Calculations on WC-type NbN (P-6m2) (-0.5% biaxial strain in the (0001) plane) with DFT-PBE yield a near-Fermi-level density of states (DOS, window half-width ≈ 0.2 eV) of 0.110 states/eV per atom, a strain energy per atom of 1.244 meV atom⁻¹ and an average in-plane stress (tensile positive) of -3.726 GPa.

Calculations on Mg$_{2}$O$_{3}$Zn (Immm) (+1.5% (001) biaxial strain) with DFT-PBEsol yield a volume of 10 A^3/atom.

Calculations on magnesium niobate (P$\bar{4}$2$_{1}$m) with DFT-PBE yield a volume of 12 A^3/atom. In experiments on MgNb2O6 (Pbcn), the volume is 11.31 Å³/atom (diffraction).

With WC, we obtain for rutile tin dioxide (P4$_{2}$/mnm) an average electron effective mass of 0.16 m_0. As measured, SnO2 (P42/mnm) has an electron mass of 0.24 m_e (rutile).

With DFT-PBE, we obtain for BaNi2PAs (P4mm) (spins ferromagnetic) a cell parameter a of 3.954 Å, a c of 6.200 Å, a ρ of 6.177 g/cm3 and an average nearest-neighbor distance of 2.518 Å.

Calculations on umangite (Cu$_{3}$Se$_{2}$) (+2.25% (001) biaxial strain) with DFT-PBEsol yield a cell parameter a of 6.376 Å, a c of 4.217 Å, a ρ of 6.754 g/cm3, an average nearest-neighbor distance of 2.420 Å, a minimum first-shell distance around Se of 2.393 Å and a maximum first-shell bond length around selenium of 2.527 Å. Experiment gives unstrained Cu3Se2 (umangite, tetragonal, P-421m) a = 6.402, c = 4.276 Å and a density of 6.604 g/cm³ (298 K, natural mineral).

Calculations on manganese gallium nitride (Pm$\bar{3}$m) with DFT-PBEsol yield a net magnetic moment μ of 0.6 μB/atom.

Calculations on C$_{2}$WZr (R$\bar{3}$m) with DFT (LDA) yield a min. optical phonon freq. at Γ (imag. as negative) of 117.9 cm-1.